Simulation summary

MS2 predicts that a 2D slab of manganese(II) iodide (+2% uniaxial strain along a shortest lattice vector) has a maximum spin magnetic moment on a single atom of 4.430 μ_B. DFT (r2SCAN) gives Cs3Cu2F9Mn (P4/mmm, tetragonal) a maximum spin magnetic moment on a single atom of 4.500 μ_B. PBE+U gives Ba3Mn2O6Sr (Cc, monoclinic) a maximum spin magnetic moment on a single atom of 4.440 μ_B. DFT-PBE predicts that AgMnSi (F-43m, cubic) has a maximum spin magnetic moment on a single atom of 3.904 μ_B. DFT (r2SCAN) predicts that CsCdMnF6 (Imma) has a maximum spin magnetic moment on a single atom of 3.720 μ_B. revTPSS predicts that AlO6RuSb2 (C2/m, monoclinic) (at 12 GPa) (remark: doubtful) has a maximum spin magnetic moment on a single atom of 0.570 μ_B. DFT (LDA) predicts that NiO3Zn2 (P-3m1, trigonal) has a maximum spin magnetic moment on a single atom of 1.477 μ_B. DFT (r2SCAN) predicts that B4LaMn3O12 (R32, rhombohedral) has a maximum spin magnetic moment on a single atom of 3.910 μ_B. DFT-PBEsol gives CdFe2O4 (I41/amd) a maximum spin magnetic moment on a single atom of 3.639 μ_B. LDA+U predicts that iron phosphorus trisulfide (C2/m, monoclinic) (remark: not the ground state) has a maximum spin magnetic moment on a single atom of 3.429 μ_B. When it is measured, the ordered moment is 4.52 μB (monoclinic layered, single crystal, for Fe, 2 K, single-crystal neutron diffraction). DFT-PBE predicts that Y5Ni5Ga (Cmcm) has a maximum spin magnetic moment on a single atom of 0.000 μ_B. DFT-PBE gives NaFeO2 (C2/m) (+0.8% biaxial strain in the (100) plane) a maximum spin magnetic moment on a single atom of 3.820 μ_B, a ΔE vs. the undeformed cell of 0.595 meV atom⁻¹ and a mean in-plane stress (negative in compression) of 1.573 GPa. Experimentally, unstrained NaFeO2 (β, Pna21) has an ordered moment of 4.2 μB (for Fe, 290 K). hybrid DFT (HSE06) predicts that CdCu2O6Sn3 (P4mm, tetragonal) (remark: doubtful) has a maximum spin magnetic moment on a single atom of 0.627 μ_B. PBE+U gives K2Nb4Ni2O13 (C2/m, monoclinic) a maximum spin magnetic moment on a single atom of 1.790 μ_B. PBE+U gives Cs4CaNi3F12 (R-3m) a maximum spin magnetic moment on a single atom of 1.840 μ_B. hybrid DFT (HSE06) predicts that β-MnO2 (P42/mnm) (+2.4% biaxial strain in the (001) plane) has a maximum spin magnetic moment on a single atom of 2.529 μ_B. Experiment gives unstrained MnO2 (rutile, P42/mnm) an ordered moment of 2.34 μB (for Mn, neutron scattering). DFT-PBE gives BCo6Cr6 (Fd-3m, cubic) a maximum spin magnetic moment on a single atom of 0.000 μ_B. DFT (r2SCAN) gives Ba5NNi4O13 (Pm, monoclinic) a maximum spin magnetic moment on a single atom of 1.270 μ_B. DFT-PBEsol predicts that Fe3O4 (I41md) (remark: doubtful) has a maximum spin magnetic moment on a single atom of 3.490 μ_B. Experiment gives Fe3O4 (Fd-3m) an ordered moment of 4 μB (powder, for Fe, 298 K, A (tetrahedral) site, room temperature uncertain). DFT-PBEsol predicts that Al3O6V (R3, rhombohedral) has a maximum spin magnetic moment on a single atom of 1.781 μ_B. PBE+U gives CoK3O17Ti7 (Cm, monoclinic) a maximum spin magnetic moment on a single atom of 0.000 μ_B. hybrid DFT (HSE06) predicts that spinel cadmium chromium sulfide (Fd-3m, cubic) (spins ferromagnetic) has a maximum spin magnetic moment on a single atom of 2.877 μ_B. Experiment gives CdCr2S4 (normal cubic spinel, Fd-3m) an ordered moment of 3 μB (single crystal, for Cr, 2 K, SQUID magnetometry). HSE06+D3(BJ) gives Br3CsV (P6_3/mmc, hexagonal) (remark: not the ground state) a maximum spin magnetic moment on a single atom of 2.553 μ_B. In experiments on it, the ordered moment is 1.87 μB (for V, neutron diffraction). DFT-PBE predicts that Lu3PtNi3Cd8 (Fm-3m) has a maximum spin magnetic moment on a single atom of 0.000 μ_B.